{"compound": "In4Al3P4Sb3", "space_group": "R3m", "method": "AK13", "calculated direct band gap [eV]": 0.487}
{"compound": "InSbSe3", "space_group": "Cmc2_1", "system": "ε = +3% along [100], all other strain components zero", "method": "evGW@r2SCAN", "calculated direct band gap [eV]": 1.369, "experiment": "unstrained InSbSe3 (Pnma): band gap = 0.92 eV (optical measurement)"}
{"compound": "post-perovskite magnesium metagermanate", "system": "uniaxial strain ε = +2.25% along [010]", "method": "HSE06", "calculated direct band gap [eV]": 4.607, "experiment": "unstrained MgGeO3 (Pbca): optical gap = 5.68 eV (polycrystal, 295 K, diffuse reflectance)"}
{"compound": "HInSe2", "space_group": "R3m", "method": "DSH", "calculated direct band gap [eV]": 2.683}